Calculated properties

* Sc3Sb2AsSe3Te6, freestanding sheet: PET-MAD-S 1.6 (machine-learned potential) formation energy -0.82 eV atom⁻¹
* chalcopyrite copper gallium selenide, (110) surface plane, film thickness 7.9 Å: GGA-PBE ionization potential 5.11 eV
* cubic cadmium(II) fluoride, (111) surface plane, film thickness 9.5 Å: GGA-PBE EA 5.16 eV [observed: CdF2 (fluorite, Fm-3m): electron affinity 4 eV (single crystal, photoemission yield)]
* Al2AsSb in P3m1: GGA-PBE (remark: doubtful: it includes the strain energy of another functional's geometry) formation energy -0.28 eV atom⁻¹
* CdZnO2 in P3m1: r²SCAN a-axis lattice constant 3.395 angstrom, unit-cell parameter c 22.55 angstrom
* TaW3Se4Te4 in P3m1, Sb substituting for Te (site 2 of 4), 1 in 12: r²SCAN (remark: doubtful: it includes the strain energy of another functional's geometry) substitution energy 1.27 eV
* Zn6S5Te in Cm, Ga(Zn) (site 5 of 6), 1 of 12 replaced: PET-OMat-S (machine-learned potential) substitution energy 1.21 eV
* boron nitride (BN) in Fmm2, freestanding sheet, number of layers: 5: HSE06@PBE ionization potential 6.68 eV
* Hf2VCN2 in Imm2, (010) surface plane, film thickness 6.6 Å: r²SCAN+rVV10 density of states within about 0.2 eV of the Fermi energy 0.206 states/eV per atom, spin polarization near the Fermi level -14.72 %, largest atomic spin magnetic moment 1.591 μ_B
* Ni2GeSi in P21, (001) surface, 9.2 Å film: GGA-PBEsol nearest-neighbor distance averaged over all atoms 2.287 angstrom, slab thickness d between the centres of the outermost atoms 8.497 angstrom, shortest interatomic distance 2.184 angstrom
* Cd2MgSeTe2 in P3m1: GGA-PBEsol CBM effective mass 0.09 m₀
* Pt4SSe7, Sb substituting for Pt (site 1 of 3) in a sheet, 1 in 8: r²SCAN+rVV10 (remark: doubtful) net μ_spin per cell 1 μ_B
* rutile ruthenium(IV) oxide, N(O), 1 of 16 replaced: r²SCAN density of states within about 0.4 eV of the Fermi energy 0.566 states/eV per atom
* tetragonal tungsten disilicide, (110) surface plane, film thickness 9.1 Å: GGA-PBEsol surface energy 2.52 J m⁻²
* MnFeCoGa in F-43m, neutral Fe(Ga), 32-atom supercell, referenced to the pure elements: GGA-PBEsol (remark: doubtful) defect formation enthalpy ΔHf 0.81 eV
* La2Pt3AuSi4 in C2: GGA-PBEsol density of states within about 0.4 eV of the Fermi energy 0.412 states/eV per atom
* rhombohedral antimony, (0001) surface plane, film thickness 18.4 Å: PBEsol+SOC (remark: doubtful: it includes the strain energy of another functional's geometry) surface energy 0.28 J m⁻²
* CdSn2O3 in Cm: GGA-PBE a-axis lattice constant 10.09 angstrom, unit-cell parameter b 5.556 angstrom, unit-cell parameter c 8.755 angstrom, ρ_calc 5.891 g/cm³, nearest-neighbor distance averaged over all atoms 2.200 angstrom, lattice parameter β (conventional cell) 113.9 °
* Mg2GeO4 in Imma: HSE06@PBE computed largest energy gap near the Fermi level 4.884 eV, computed E_LUMO − E_HOMO 4.884 eV [observed: Mg2GeO4 (spinel, Fd-3m): optical gap 5.1 eV (film, spectroscopic ellipsometry)]
* CoAg in P-6m2, (11-20) surface plane, film thickness 9.2 Å: DFT-LDA electron work function 4.65 eV
* FePS3 in C2/m, sheet, 2 layers: DFT-LDA electron work function 5.27 eV [observed: FePS3 (layered van der Waals crystal, C2/m): work function 4.9 eV ((001) face, UPS)]
* Si5GeN8 in Pm, O(N) (site 3 of 8), 1 of 16 replaced: RPBE+D3 net μ_spin per cell 0.999 μ_B, largest atomic spin magnetic moment 0.325 μ_B
* tetragonal perovskite sodium tantalum oxide: GGA-PBE ρ_calc 6.814 g/cm³, nearest-neighbor distance averaged over all atoms 2.106 angstrom, a-axis lattice constant 5.548 angstrom, unit-cell parameter c 3.989 angstrom, average distance from Ta to its 6 nearest neighbors 1.996 angstrom [observed: a = 5.508, c = 3.882 Å (tetragonal perovskite, powder, sol-gel, 50 nm crystallites, X-ray diffraction); NaTaO3 (Pnma): density 7.127 g/cm³ (single crystal)]
* TaWSe2Te2 in P3m1, P(Te) (next to 3 Ta), 1 of 8 replaced: DFT-LDA (remark: doubtful: the average over energy may be far from the value at the Fermi level itself, and can even change the other way) density of states within about 0.4 eV of the Fermi energy 0.406 states/eV per atom